First-principles data

Q: What does HSE06 give for tetragonal Al3Ir4W [P4/mmm, #123]?
A: The average DOS within approximately ±0.2 eV of the Fermi level is 0.127 states/eV per atom.

Task: estimate the r2SCAN+SOC result for trigonal Zn2Hf [P-3m1, #164].
Answer: average DOS within approximately ±0.2 eV of the Fermi level 0.354 states/eV per atom

Q: What does HISS give for tetragonal SnAu2MgCa [I-4m2, #119]?
A: The average DOS within approximately ±0.2 eV of the Fermi level is 0.451 states/eV per atom.

Task: estimate the AM05 result for tetragonal AlCo2La2Si [P4mm, #99].
Answer: average DOS within approximately ±0.2 eV of the Fermi level 0.670 states/eV per atom

Task: estimate the TM result for HfAuIn [P4/nmm].
Answer: average DOS within approximately ±0.2 eV of the Fermi level 0.335 states/eV per atom and total energy with respect to the F-43m structure 22.98 meV atom⁻¹

Q: What does r²SCAN give for NbPd [P4/mmm]?
A: The average DOS within approximately ±0.2 eV of the Fermi level is 0.748 states/eV per atom, the average Fermi velocity is 5.501 10⁵ m/s, the shear modulus (VRH average) is 75.00 GPa, the VRH Young's modulus is 200.7 GPa, the c11 is 370.9 GPa and the c12 is 98.56 GPa.

Experiment gives unstrained CaMn2P2 (P-3m1) an ordered moment of 4.2 μB (single crystal, for Mn, 6 K, single-crystal neutron diffraction).
Q: What does r2SCAN+SOC give for CaMn2P2 [P-3m1] (-0.75% uniaxial strain along [0001])?
A: The average DOS within approximately ±0.2 eV of the Fermi level is 0.653 states/eV per atom, the maximum local spin moment is 3.012 μB and the largest magnitude of the atomic orbital moment μL is 0.006 μB.

Q: What does PBEsol give for tetragonal Cr2LuSi2 [I4/mmm, #139]?
A: The average DOS within approximately ±0.2 eV of the Fermi level is 0.443 states/eV per atom and the maximum local spin moment is 1.608 μB.

Q: What does LDA give for trigonal SnGe [P3m1, #156] (at 1.5 GPa)?
A: The average DOS within approximately ±0.2 eV of the Fermi level is 0.115 states/eV per atom.

Task: estimate the r²SCAN result for Co3PtSi4 [R3].
Answer: average DOS within approximately ±0.2 eV of the Fermi level 0.424 states/eV per atom

Q: What does TM give for hexagonal In2Sb [P6_3/mmc, #194] (remark: doubtful)?
A: The average DOS within approximately ±0.2 eV of the Fermi level is 0.330 states/eV per atom.

Task: estimate the LDA result for hexagonal Sc2Te [P6_3/mmc, #194].
Answer: average DOS within approximately ±0.2 eV of the Fermi level 1.915 states/eV per atom

Q: What does LDA give for VCoGe [P63/mmc] (remark: doubtful: the average over energy may be far from the value at the Fermi level itself, and can even change the other way)?
A: The average DOS within approximately ±0.2 eV of the Fermi level is 0.992 states/eV per atom.

Q: What does r2SCAN+D3(BJ)+SOC give for tetragonal Cu2LiY3 [P4/mmm, #123] (at the lattice parameters of Y3PdCu2)?
A: The average DOS within approximately ±0.2 eV of the Fermi level is 0.614 states/eV per atom.

Task: estimate the WC result for D019 SnNi3 (biaxial ε∥ = -1.6%, (10-10) plane).
Answer: average DOS within approximately ±0.2 eV of the Fermi level 0.589 states/eV per atom

Task: estimate the LDA result for tetragonal PtCoSi4 [P4/mmm, #123] (at 3 GPa).
Answer: average DOS within approximately ±0.2 eV of the Fermi level 0.203 states/eV per atom